Computed values

r2SCAN meta-GGA gives chalcopyrite GaCuS₂ (I4̄2d, no. 122) an a of 5.316 Å and a lattice parameter c of 10.512 Å. Measurements on GaCuS2 (I-42d) find a = 5.35 Å (chalcopyrite, 300 K).
LAK gives marcasite-type FeSe2 (Pnnm) an a of 5.206 Å, a lattice parameter b of 6.289 Å and a lattice parameter c of 3.940 Å. Measurements on it find a = 4.801, b = 5.787, c = 3.586 Å (single crystal, on the paper's own axes).
AM05 predicts that fcc Pb has an a of 4.945 Å. Experimentally, it has a = 4.95 Å (polycrystal, 298 K, X-ray powder diffraction).
DFT (PBEsol) gives Cs3Bi2I6Cl3 (P-3m1) an a of 8.187 Å and a lattice parameter c of 9.927 Å. As measured, it has a = 8.244, c = 10.034 Å (trigonal layered <111> halide perovskite, 300 K, synchrotron powder XRD refinement).
RPBE gives monoclinic CsSbSe₂ (P2₁/c, no. 14) an a of 8.702 Å, a lattice parameter b of 10.790 Å, a lattice parameter c of 7.649 Å and a lattice angle β of 102.62 °.
r²SCAN+rVV10 predicts that monoclinic Ga₃CuK₂Se₆ (C2/c, no. 15) has an a of 10.986 Å, a lattice parameter b of 11.010 Å, a lattice parameter c of 20.649 Å and a lattice angle β of 97.70 °.
optB88-vdW gives orthorhombic In₄Te₃ (Pnnm, no. 58) an a of 13.006 Å, a lattice parameter b of 15.936 Å and a lattice parameter c of 4.514 Å. In the lab, In4Te3 (Pnnm) shows a = 12.749 Å (single crystal, single-crystal X-ray diffraction, on the paper's own axes).
r²SCAN+D3 predicts that Cr2GeC MAX phase (P63/mmc) has an a of 2.997 Å and a lattice parameter c of 11.898 Å. Experiment gives it a = 2.95, c = 12.08 Å (MAX phase).